First-principles data

Task: estimate the DFT (r2SCAN) result for La6Zr3O2 (space group No. 139).
Answer: density of states within about 0.4 eV of the Fermi level 1.185 states/eV per atom

Q: What does OFR2 give for Pd4Se (space group No. 114) (+3.6% [001] uniaxial strain, lateral dimensions fixed)?
A: The density of states within about 0.2 eV of the Fermi level is 0.499 states/eV per atom, the energy relative to the unstrained cell is 10.40 meV/atom and the uniaxial stress, positive in tension is 5.894 GPa.

Q: What does rVV10 give for TiZrSSe3 (space group P3m1)?
A: The bulk modulus is 37 GPa.

In experiments on unstrained LiZnAs (F-43m), the band gap is 1.51 eV (300 K, optical absorption edge).
Task: estimate the M11 result for Nowotny–Juza lithium zinc arsenide (under uniaxial strain of +2% in the [110] direction).
Answer: calculated smallest direct gap 5.724 eV

Task: estimate the AM05 result for CsSbO2 (space group No. 15).
Answer: calculated band gap 2.39 eV

Task: estimate the hybrid DFT (HSE06) result for Ga5NAs4 (space group No. 44).
Answer: calculated band gap 0.00 eV

Q: What does hybrid DFT (HSE06) give for ordered Zn0.5Cd0.5O (space group No. 123) (under uniaxial strain of +1.2% in the [001] direction)?
A: The energy relative to the unstrained cell is 0.683 meV/atom and the uniaxial stress, positive in tension is 1.556 GPa.

Task: estimate the DFT (r2SCAN) result for ordered GaAs0.5Sb0.5 (space group No. 25).
Answer: energy of formation -0.32 eV/atom